First-principles data

Compound  Space group  Case  Theory  Remark  Result  lab value
monoclinic Al5AsSb4  No. 8  -  HSE  -  calculated bandgap energy 1.7 eV  -
rhombohedral Ag3Cs3Sb2  No. 166  -  GGA-PBEsol  -  total (electronic + ionic) dielectric constant 14  -
tetragonal BeCN2  No. 119  under biaxial strain of +3% in the (001) plane  r²SCAN  -  lattice parameter a 3.060 Å; unit cell dimension c 8.495 Å; mass density 2.047 g cm⁻³; mean nearest-neighbor separation 1.362 Å; shortest N–X distance (X in the first shell) 1.225 Å; longest N–neighbour distance in the first coordination sphere 1.225 Å  -
GaAlSeS  P3m1  -  LDA  -  V/N 22 Å3/atom  -
orthorhombic PbSnLa6O4  No. 65  -  r²SCAN  -  mean density of states in a window of roughly ±0.4 eV centred on E_F 0.408 states/eV per atom; maximum zone-centre phonon frequency ω_max of the modelled cell 370.4 1/cm  -
cubic GaCuRh2  No. 225  -  GGA-PBEsol  -  ΔH_f -0.4 eV per atom  -
rhombohedral MgTe  No. 160  -  PBEsol+D3(BJ)  -  V/N 32 Å3/atom  MgTe (P63mc): volume = 33.00 Å³/atom (diffraction)
BaSr3Cl4F4  I4mm  -  GGA-PBEsol  without LO-TO splitting  maximum zone-center phonon frequency (no LO-TO splitting) 265 1/cm  -
rhombohedral BeRb2Cs2AsP  No. 160  -  PET-OMAD-S (machine-learned potential)  -  incompressibility 16 GPa  -
tetragonal Mo3W  No. 129  -  LDA  -  V/N 15 Å3/atom  -
tetragonal AuMoTi2  No. 123  -  GGA-PBEsol  -  elastic stiffness coefficient c13 125.2 GPa; elastic stiffness coefficient c33 256.4 GPa; elastic stiffness coefficient c44 34.93 GPa; polycrystalline Poisson's ratio ν (Hill average) 0.375; longitudinal wave velocity of the polycrystalline aggregate 4.838 km/s; speed of sound (shear waves, polycrystal) 2.165 km/s  -
NbW3  P4/mmm  -  HSE  -  Debye temperature derived from elastic moduli 368.5 K  -
hexagonal Cu2Mg3Sr  No. 191  -  PET-OMat-S (machine-learned potential)  -  elastic stiffness coefficient c44 27.38 GPa; polycrystalline Poisson's ratio ν (Hill average) 0.281; longitudinal wave velocity of the polycrystalline aggregate 4.290 km/s; speed of sound (shear waves, polycrystal) 2.369 km/s; Debye temperature derived from elastic moduli 279.2 K  -
orthorhombic Al2InAs3  No. 31  -  GGA-PBEsol  without LO-TO splitting  maximum zone-center phonon frequency (no LO-TO splitting) 364 1/cm  -
triclinic NbOIBr  No. 1  -  rVV10  -  V/N 26 Å3/atom  -
monoclinic Mo5Ti  No. 12  -  r²SCAN  -  mean density of states in a window of roughly ±0.2 eV centred on E_F 0.531 states/eV per atom; directionally averaged bare plasma frequency 6.275 eV; ρ_0λ averaged over transport directions 8.788 10⁻¹⁶ Ω m²  -